First-principles data

When wurtzite GaAs (space group P6₃mc) is calculated with HSE, the computed smallest direct gap is 1.271 eV. Experimentally, GaAs (zincblende, F-43m) has a band gap of 1.43 eV. We ran GGA-PBE on CuGaC₂O₆ (space group R-3) (remark: doubtful) and found that its m_h* (harmonic average over directions) is 5.686 m_0. We ran GGA-PBEsol on BaSrCrO₃ (space group Imm2) (remark: not the ground state) and found that its magnetic moment per atom is 0.49 μ_B/atom. When Mg14SiBi (space group Amm2) (+1.5% biaxial strain in the (001) plane, other dimensions held) is calculated with GGA-PBE, the DOS within ~0.4 eV of E_F is 0.435 states/eV per atom, the energy difference ΔE with respect to the unstrained lattice is 2.791 meV atom⁻¹ and the mean in-plane stress σ_∥ (positive = tensile) is 1.298 GPa. When ZrSi₃O₈ (space group Fmm2) (ε_biax = +3% in the (100) plane) is calculated with AM05, the electron effective mass is 1.60 m_0. When LuNbO₄ (space group P-4m2) is calculated with HSE, the computed electronic band gap is 3.06 eV. We ran LDA on PtIr₃GeSi₃ (space group Pm) (+2.4% strain applied along the [010] axis) and found that its DOS within ~0.2 eV of E_F is 0.320 states/eV per atom. When Cd₆MgSeTe₆ (space group Cm) is calculated with HSE06@PBE, the computed electronic band gap is 1.47 eV. We ran WC on ZnTe (space group P6222) and found that its computed smallest direct gap is 0.420 eV. Experimentally, ZnTe (cubic, F-43m) has a band gap of 2.28 eV (300 K, direct). When Zr2TiSSe5 (space group Cm) (+2% uniaxial strain along [010]) is calculated with LDA, the DOS within ~0.2 eV of E_F is 0.114 states/eV per atom. When TaTiN₂ (space group P-6) (ε_biax = -1.5% in the (0001) plane) is calculated with GGA-PBEsol, the lattice strain Δd/d_0 of the (0001) planes is 0.656 %. When HfTaN₂ (space group P-6m2) (+1.5% strain applied along the [0001] axis) is calculated with PET-OMAD-S (machine-learned potential), the volume is 10.9 Å^3/atom. We ran GGA-PBE on BaZrO₂Cl₂ (space group P4mm) and found that its computed electronic band gap is 1.77 eV. We ran LDA on beta-Sn-type InSb and found that its volume is 26.1 Å^3/atom. As measured, InSb (F-43m) has a volume of 33.98 Å³/atom (diffraction). When WMoSe₂Te₂ (space group P3m1) (+0.75% strain applied along the [11-20] axis) is calculated with RPBE (remark: doubtful), the electron effective mass is 0.57 m_0. We ran HSE on TiSiO₄ (space group Cmmm) (lattice fixed to that of GeSiO₄) and found that its computed smallest direct gap is 2.782 eV. When AgGaO₂ (space group P4/mmm) is calculated with r²SCAN+rVV10, the DOS within ~0.2 eV of E_F is 0.404 states/eV per atom and the mean magnitude of the group velocity on the Fermi surface is 1.513 10⁵ m/s. When V₃MoSe₆Te₂ (space group Pm) is calculated with rev-vdW-DF2, the average nearest-neighbor distance at the 6-coordinate V site is 2.540 Å. We ran PBE+D3(BJ) on W2S3Se (space group P3m1) (+0.5% biaxial strain in the (0001) plane) (remark: without LO-TO splitting) and found that its highest-frequency Γ mode without LO–TO splitting is 428 cm⁻¹. When CaZnF₄ (space group I4₁/a) is calculated with HSE06@PBE, the computed electronic band gap is 7.46 eV. We ran HSE06@PBE on Ga₃AlN₄ (space group P-43m) (ε_biax = +1% in the (110) plane) and found that its computed electronic band gap is 3.65 eV. When Ga3AlN4 (alloy, P63mc) is measured, the band gap is 3.95 eV (film, 106 nm, 300 K, spectroscopic ellipsometry). When NiRu3Si8 (space group Pm-3m) is calculated with PET-OMat-S (machine-learned potential), the bulk modulus is 160 GPa. We ran LDA on an isolated sheet of PdNb₂Te₆ (under an in-plane biaxial strain of +1.5%) and found that its electron work function is 5.06 eV. We ran PET-OMat-S+D3(BJ) (machine-learned potential) on LiIO₃ (space group P6₃) (+2% strain applied along the [0001] axis) and found that its energy difference ΔE with respect to the unstrained lattice is 0.830 meV atom⁻¹ and its tension-positive uniaxial stress is 1.048 GPa.